Simulation summary

PBEsol gives Ta₂S₅ in Pbam (remark: doubtful) a hole mass (harmonic mean over directions) of 0.964 m_e.
PBE gives Ag₂BaO₂ in P3̄m1 a bulk modulus of 68 GPa.
LDA gives TaTiGe₂Si₂ in F222 a longest distance from Ta to its first shell of neighbours of 2.813 Å.
PBE gives BiSbO₄ in I4₁/a a hole mass (harmonic mean over directions) of 1.497 m_e.
PBE predicts that Ba₂Sb₂O₅ in P2₁/c has a mean distance from the Sb site to its 4 nearest neighbours of 2.144 Å.
PBEsol gives Ta₅ZrCN₅ in P3m1 a density of states within about 0.4 eV of the Fermi level of 0.256 states/eV per atom.
HSE06@PBE predicts that MoW₃O₁₂ in Cm (under 10 GPa) has a computed smallest direct gap of 2.701 eV.
WC gives TaNbB2 in R-3m a density of states within about 0.2 eV of the Fermi level of 0.200 states/eV per atom and a mean Fermi velocity of 5.969 10⁵ m/s.
rSCAN gives RuPbSb₂ in R3m (under 4 GPa) a density of states within about 0.2 eV of the Fermi level of 0.672 states/eV per atom and a mean Fermi velocity of 4.903 10⁵ m/s.
HSEsol predicts that VO₂ in I4₁/a (lattice parameters set to NbO₂ values) has a net moment of 0.33 μB per atom.
PET-OMat-S (machine-learned potential) gives Al₂Ga₃ScN₆ in Cm a lowest optical phonon at the zone centre (negative if imaginary) of 137.1 cm⁻¹.
RPBE gives NbTiO₄ in I4̄m2 (biaxially strained by +1.2% in the (001) plane) a density of states within about 0.2 eV of the Fermi level of 0.562 states/eV per atom, a spin polarisation near the Fermi level of 72.75 % and a largest spin moment on one atom of 0.465 μB.
r2SCAN predicts that Ti₃TaSi₄ in Pmmm (+3% [100] uniaxial strain) has a density of states within about 0.2 eV of the Fermi level of 0.565 states/eV per atom.
MACE-MPA-0 (machine-learned potential) predicts that TiZr₂N in P6₃/mmc has an elastic constant C44 of 11.63 GPa.
When CdTe (F-43m) is measured, the bulk modulus is 43.7 GPa. LDA gives wurtzite CdTe in P63mc a bulk modulus of 47 GPa.
PET-OMat-S (machine-learned potential) gives NbTa₃C₄ in Pm3̄m a shear modulus (Hill average) of 173.8 GPa, a Young's modulus (Hill average) of 439.5 GPa, an elastic constant C11 of 643.0 GPa, an elastic constant C12 of 144.9 GPa, an elastic constant C44 of 136.1 GPa and a Poisson's ratio (Hill average) of 0.264.